Simulation summary

monoclinic As1 Cd1 Sb1 Sn1 in Cc
functional: PBEsol
calculated band gap: 0.0 eV

tetragonal Be1 Cd1 O2 in I-42d, at a pressure of 12 GPa
functional: r²SCAN
calculated band gap: 2.1 eV

Ba4BiTe2Br in I4/mmm, on the lattice of Sr4BiTe2Br
functional: HSE06
calculated band gap: 0.6 eV

tetragonal Al2 As1 Sb1 in P-4m2, using the Ga2AsSb cell parameters
functional: LDA
calculated band gap: 0.6 eV

monoclinic Al1 La1 Ni1 in C2/m
functional: AM05
calculated band gap: 0.0 eV
measured: Al1 La1 Ni1 (phase not stated): band gap 0 eV (a metal, no gap)

tetragonal Nb1 S1 in I41md
functional: SCAN+rVV10
calculated band gap: 0.0 eV

ZnInAsTe in R3m
functional: HISS
calculated band gap: 1.3 eV

rhombohedral C2 Zr3 in R-3m
functional: PBEsol
calculated band gap: 0.0 eV

rhombohedral Lu1 N2 Ti1 in R-3m, using the YTiN2 cell parameters
functional: r²SCAN+SOC
calculated band gap: 0.0 eV

1T-NbSe2
functional: HSE06+D3(BJ)
calculated band gap: 0.0 eV
measured: NbSe2 (P63/mmc): band gap 0 eV (a metal, no gap)

rhombohedral Se2 Zr1 in R-3m
functional: HISS
calculated band gap: 1.2 eV
measured: Se2 Zr1 (1T, P-3m1): band gap 1.2 eV

monoclinic C2 Hf1 Si1 in Cm
functional: PBEsol
calculated band gap: 0.8 eV

tetragonal Cu1 Pt2 Ta1 in I4/mmm
functional: r²SCAN
calculated band gap: 0.0 eV

tetragonal Mg5 O6 Zn1 in P4/mmm, (001) biaxial strain, ε = +2%
functional: RS-DDH
calculated band gap: 5.7 eV

tetragonal Al1 Cu1 Ir2 in P4mm
functional: HSE03
calculated band gap: 0.0 eV

LuScTa2O8 in P2
functional: DD-PBE0
calculated band gap: 6.1 eV

monoclinic As1 I3 Zn3 in Pm
functional: DD-r²SCANH
calculated band gap: 3.0 eV

hexagonal Ag1 Al2 Au1 O4 in P-6m2, uniaxial strain ε = +2% along [0001]
functional: HSE06
calculated band gap: 1.4 eV

monoclinic B3 Ca5 F1 O9 in Cm, at a pressure of 4 GPa
functional: DD-RSH-CAM
calculated band gap: 8.7 eV

rhombohedral Ir4 P4 S1 Te3 in R3, under biaxial strain of +3% in the (0001) plane, other dimensions fixed
functional: HISS
calculated band gap: 2.1 eV

CaCN2 in R-3m
functional: rSCAN
calculated band gap: 3.9 eV

anatase-type SnO2
functional: PBEsol
remark: doubtful: two programs disagree under PBEsol
calculated band gap: 1.5 eV
measured: SnO2 (phase not stated): band gap 3.6 eV (macroscopic bulk)

monoclinic C2 I4 S2 in P21/c
functional: GW (G0W0@PBEsol)
calculated band gap: 2.4 eV

trigonal O6 Pb1 S1 W1 in P3
functional: HSE06
calculated band gap: 4.1 eV